Simulation summary

Crystal & Space group & Case & Theory & Remark & Result & measured \\
\hline
As3Ni4Zn & P-6m2 & - & HSE12s+SOC & - & calculated band-gap energy 0.00 eV & - \\
ordered Al0.5Ga0.5S & Cm & - & SG4 & - & reciprocal of the direction-averaged inverse hole effective mass 1.336 m0 & - \\
Br4ORbTa & C2 & - & rSCAN & doubtful & reciprocal of the direction-averaged inverse hole effective mass 1.624 m0 & - \\
AsBaPt2 & I-42d & - & OFR2 & - & ΔHf -0.79 eV atom⁻¹ & - \\
Hf3SSe & Cmcm & - & PET-OMat-S (machine-learned potential) & - & frequency of the lowest Γ-point optical mode (negative values denote imaginary frequencies) 57.93 cm⁻¹ & - \\
PTi3 & Pm-3n & - & hybrid DFT (HSE06) & - & calculated band-gap energy 0.00 eV & - \\
IrPtRu2Ni4Si4 & I4mm & - & DFT-PBEsol & - & ΔHf -0.55 eV atom⁻¹ & - \\
KAs4O6Cl & P6/mmm & - & DFT (r2SCAN) & - & cell volume per atom 17.8 Å³/atom & volume = 17.68 Å³/atom (diffraction) \\
Co2Ir2Rh & Cmcm & - & hybrid DFT (HSE06) & doubtful: the cell isn't fully relaxed & cell volume per atom 13.5 Å³/atom & - \\
MgO8S2Sr & R-3 & - & DFT (r2SCAN) & - & electron effective mass m* 0.48 m0 & - \\
In3SbAs2 & I-4m2 & - & PET-MAD-S 1.6 (machine-learned potential) & - & directionally averaged lattice thermal conductivity κL at room temperature 12.30 W m-1 K-1; basal-plane (⊥ c) lattice thermal conductivity at room temperature 13.12 W m-1 K-1; lattice contribution to the c-axis thermal conductivity at room temperature 10.66 W m-1 K-1; orientation-averaged phonon thermal conductivity at room temperature for isotopically pure material 12.33 W m-1 K-1 & - \\
Ni3InSnSe2 & R-3m & - & SG4 & - & cell volume per atom 16.4 Å³/atom & - \\
AgGaGeS4 (AGGS) & I-4 & - & DFT (r2SCAN) & - & reciprocal of the direction-averaged inverse hole effective mass 1.443 m0 & - \\
Si5Sn & P3m1 & lattice fixed to that of GeSi5 & DFT (r2SCAN) & - & density of electronic states g(E) within roughly 0.2 eV on either side of the Fermi level 0.060 states/eV per atom & - \\
Ba2SH2 & I4/mmm & - & DFT (r2SCAN) & - & calculated direct band gap 2.809 eV & - \\
V2B3 & Cmcm & -2% biaxial strain in the (001) plane & DFT (r2SCAN) & - & distance from B to its farthest first-shell neighbor 1.755 Å; strain perpendicular to the (001) plane 0.738 % & - \\
CoCuGe4Mn2Y2 & C222 & - & hybrid DFT (HSE06) & doubtful & spin polarization around the Fermi energy -25.93 % & - \\
NbAgCu4 & F-43m & on the lattice of NbRuCu4 & MS-B86bl & - & density of electronic states g(E) within roughly 0.2 eV on either side of the Fermi level 0.405 states/eV per atom & - \\
TiAuNiAl & F-43m & - & hybrid DFT (HSE06) & - & density of electronic states g(E) within roughly 0.2 eV on either side of the Fermi level 0.413 states/eV per atom; mean magnitude of the group velocity on the Fermi surface 5.404 10⁵ m/s & - \\
AsBrCl2 & P1 & under 4 GPa & PET-OMat-S+D3(BJ) (machine-learned potential) & without LO-TO splitting & highest Γ-point phonon frequency 337 cm⁻¹ & - \\
HfMoO6W & P1 & - & r2SCANh & not the ground state & cell volume per atom 18.1 Å³/atom & - \\
WAl5 & R32 & +3.6% uniaxial strain along [1-100] & DFT (r2SCAN) & - & avg. transverse strain εT -0.806 % & - \\
HfNiSc & P4/nmm & - & r2SCAN+rVV10 & - & density of electronic states g(E) within roughly 0.2 eV on either side of the Fermi level 0.832 states/eV per atom & - \\
InNi6Sn & P-6m2 & - & DFT-PBEsol & - & electrical resistivity at 300 K 16.5 uOhm cm & - \\